Computed values

B2 RhSc [Pm-3m]; DFT (PBEsol); formation energy -1.01 eV/atom; vs experiment: formation enthalpy = -189 kJ/mol
tungsten vanadium carbide (WV4C5) [P3m1]; HSE06 hybrid DFT (remark: doubtful: it includes the strain energy of another functional's geometry); formation energy -0.03 eV/atom
Ti-Cu-Al compound TiCu4Al3 [P4/mmm]; DFT (PBEsol); formation energy -0.18 eV/atom
La-Fe compound La2Fe17 [R-3m]; DFT-LDA (remark: doubtful: it includes the strain energy of another functional's geometry); formation energy 0.06 eV/atom
In5GaP5As [P3m1]; HSE06 hybrid DFT (remark: doubtful: it includes the strain energy of another functional's geometry); formation energy -0.34 eV/atom
HfSeH2 [R3m]; RPA@r2SCAN; formation energy -0.81 eV/atom
C30H36Br2N2O4 [P-1]; TM (remark: doubtful: it includes the strain energy of another functional's geometry); formation energy -0.23 eV/atom
AgSbF4 [P4/mmm]; HSE06 hybrid DFT; formation energy -1.87 eV/atom
AuAgCo6In4 [P3m1]; r2SCAN meta-GGA; formation energy 0.18 eV/atom
zirconium nickel germanide (Zr6NiGe2) [P-62m]; r2SCAN meta-GGA; formation energy -0.61 eV/atom
PtAs2O2 [R-3m]; RPA@r2SCAN; formation energy -0.10 eV/atom
Ti-Mn-Ir-Cu compound TiMnIrCu [P42/mmc]; DFT (PBEsol); formation energy -0.33 eV/atom
C10H8 [P21/c]; rVV10; formation energy -0.10 eV/atom; vs experiment: formation enthalpy = 78.53 kJ/mol (298.15 K, combustion calorimetry)
In6AsSb5 [Pmm2]; PET-OMAD-S (machine-learned potential); formation energy -0.09 eV/atom
Ba2PH [P4/nmm]; r2SCAN meta-GGA; formation energy -0.98 eV/atom
Pd6PbSb [Cm]; TM (remark: doubtful: it includes the strain energy of another functional's geometry); formation energy -0.39 eV/atom
Ta-Ir compound TaIr2 [Fd-3m]; mBEEF; formation energy -0.27 eV/atom
iron aluminum boride (Fe3AlB4) [Pmmm]; r2SCAN meta-GGA (remark: doubtful: it includes the strain energy of another functional's geometry); formation energy -0.15 eV/atom
vanadium platinum nitride (V3PtN) [Pm-3m]; MACE-MPA-0 (machine-learned potential); formation energy -0.85 eV/atom
lead iron bismuth oxide (Pb2FeBiO6) [Fm-3m]; MS-B86bl (remark: doubtful); formation energy -0.85 eV/atom
CdCu2SiO4 [Ama2]; DFT (PBEsol); formation energy -1.23 eV/atom
magnesium lanthanum oxide (MgLa2O4) [Cmce]; vdW-DF2; formation energy -3.66 eV/atom
Hf4C3O [R-3m]; r2SCAN+D3(BJ)-ATM; formation energy -1.56 eV/atom
Li-Y-Bi compound Li3YBi2 [P-3m1]; HSE06 hybrid DFT (remark: doubtful: it includes the strain energy of another functional's geometry); formation energy -0.82 eV/atom
VTi3S3Se5 [P3m1]; rev-vdW-DF2; formation energy -1.03 eV/atom
barium lead bromide (Ba4PbBr10) [I4/m]; r2SCAN meta-GGA; formation energy -2.36 eV/atom
SnRb2Br2I2 [I4/mmm]; HSE06 hybrid DFT; formation energy -1.36 eV/atom
HgIn4Bi4Te [R3m]; DFT-LDA (remark: doubtful: it includes the strain energy of another functional's geometry); formation energy 0.02 eV/atom
Tl5HF4 [C2/m]; r2SCAN meta-GGA; formation energy -1.39 eV/atom
HfCo2Ga [Pm-3m]; SCAN+rVV10 (remark: doubtful: it includes the strain energy of another functional's geometry); formation energy -0.43 eV/atom
Al2Tl2Li4Se3S5 [P1]; DFT (PBEsol); formation energy -0.91 eV/atom
FeScSrBaO6 [F-43m]; TM; formation energy -2.64 eV/atom